Calculations on Ba3Bi2 (R-3c) with HSE06 hybrid DFT yield a theoretical band gap of 1.1 eV.

With GGA-PBEsol, we obtain for MnSn2 intermetallic (I4/mcm) (+1.6% uniaxial strain along [001]) a theoretical band gap of 0.0 eV.

Calculations on C28H14O6 (P21/c) (at 8 GPa) with HSE06+D3(BJ) yield a theoretical band gap of 0.9 eV.

Calculations on cubic LaO3Ti (Pm-3m) (at 4 GPa) with mBEEF yield a theoretical band gap of 0.0 eV. Experiment gives LaO3Ti (orthorhombic perovskite, Pnma) at ambient pressure a band gap of 0.2 eV (Mott gap).

Calculations on bismuth niobium oxide (Bi3NbO7) (C222_1) (+2.4% biaxial strain in the (010) plane, other dimensions held) with DD-RSH-CAM yield a theoretical band gap of 3.4 eV.

Calculations on Pb2ScBiO6 (Fm-3m) (on the lattice of Pb2ScNbO6) with DD-RSH-CAM yield a theoretical band gap of 4.7 eV.

With HSE06+D3, we obtain for C3H12AlN (R3m) (+2.4% biaxial strain in the (11-20) plane) a theoretical band gap of 6.6 eV.

With LAK, we obtain for AgCNTe (Pnnm) a theoretical band gap of 2.0 eV.

With M08-SO, we obtain for hafnium tin platinum sulfide (HfSn2PtS8) (P2/m) a theoretical band gap of 3.7 eV.

With HSE06 hybrid DFT, we obtain for rock-salt InTe a theoretical band gap of 0.0 eV. In experiments on InTe (tetragonal TlSe-type, I4/mcm), the band gap is 0.4 eV (77 K, scanning tunnelling spectroscopy).

With r2SCAN+D4, we obtain for Se (R-3m) a theoretical band gap of 0.0 eV. In experiments on Se (hexagonal tellurium structure), the band gap is 1.8 eV (298 K).

Calculations on ordered Ba0.5Ca0.5HfO3 (Fm-3m) (on the lattice of BaSrHf2O6) with DD-PBE0 yield a theoretical band gap of 5.8 eV.